Computed values

Crystal & Symmetry & Method & Result & lab value \\
\hline
GdAlO$_{3}$ perovskite & Pnma & BEEF-vdW & Gd spin moment 6.83 Bohr magnetons & ordered moment 6.1 μB (for Gd, below 0.83 of the Néel temperature, neutron diffraction) \\
NdTe$_{2}$ & P4/nmm & LDA & lattice parameter a 4.407 angstrom; cell parameter along the c axis 8.938 angstrom & a = 4.413, c = 9.026 Å (diffraction) \\
CsSbSe2 & P21/c & HSE06, corrected for spin-orbit coupling & calculated bandgap 1.96 eV & - \\
sphene (CaTiSiO$_{5}$) & C2/c & optB86b-vdW & incompressibility 130 GPa & bulk modulus 131.4 GPa (titanite structure, A2/a, isothermal, high-pressure phase, fit to data above 3.6 GPa, K' fixed at 4, high-pressure X-ray diffraction) \\